With r²SCAN+rVV10, we obtain for Mo3W5Cr (space group Imm2, No. 44) a V/N of 15.2 Å³/atom.
With r²SCAN+D3(BJ)-ATM, we obtain for Sr2PoS (space group P4/mmm) a V/N of 33.8 Å³/atom.
With PBEsol, we obtain for YScPd2 (space group P4/mmm, No. 123) a V/N of 19.0 Å³/atom.
With PET-MAD-S 1.6 (machine-learned potential), we obtain for Sc5SnBi4 (space group I4/m) a V/N of 26.8 Å³/atom.
Calculations on PbGe2Se2Te (space group Cm, No. 8) with PBEsol yield a V/N of 25.5 Å³/atom.
With PET-OMat-S (machine-learned potential), we obtain for MgCd3Zn2Te5S (space group Cm, No. 8) a V/N of 31.8 Å³/atom.
With HSE06, we obtain for CaMg3Ti4O12 (space group Pm, No. 6) a V/N of 10.2 Å³/atom.
With r2SCAN, we obtain for Ti3VS8 (space group Immm) a V/N of 19.2 Å³/atom.
With HSE06, we obtain for BaGaTaO5 (space group C2/c, No. 15) a V/N of 14.5 Å³/atom.
With SevenNet-l3i5+D3(BJ) (machine-learned potential), we obtain for KFeAlH6 (space group C2, No. 5) (remark: doubtful: it relaxed to a cell whose proportions differ from the given one's by over 8%) a V/N of 10.0 Å³/atom.
With r²SCAN+rVV10, we obtain for MnS6F2 (space group C2/m, No. 12) (remark: not the ground state) a V/N of 18.5 Å³/atom.
Calculations on scheelite-type LuVO4 (space group I41/a) with PBEsol yield a V/N of 11.2 Å³/atom. Experimentally, LuVO4 (I41/amd) has a volume of 12.80 Å³/atom (298 K, diffraction).